Compound  Space group  Case  Theory  Volume [Å³ per atom]  measured
orthorhombic Ga1 Nb1 O4  #65  under biaxial strain of +1% in the (001) plane  DFT (PBE)  11.4  unstrained Ga1 Nb1 O4 (C2): volume = 12.59 Å³/atom (diffraction)
orthorhombic Ba3 O9 Sn1 Ti2  #65  -  LDA+U  13.0  -
HfMoN2  P3m1  -0.8% biaxial strain in the (0001) plane  MACE-MPA-0 (machine-learned potential)  11.1  -
BaSrTi2O6  Fm-3m  -  PET-OMat-S (machine-learned potential)  12.7  -
orthorhombic Al4 As1 P2 Sb1  #25  -  DFT (LDA)  22.5  -
hexagonal Fe1 S2 Se2 Ta1  #187  -  rVV10  19.8  -
rhombohedral B3 N5 Sb2  #160  at p = 10 GPa  DFT (PBEsol)  9.0  -
ZrTi3Si8  Amm2  -  DFT (PBEsol)  14.6  -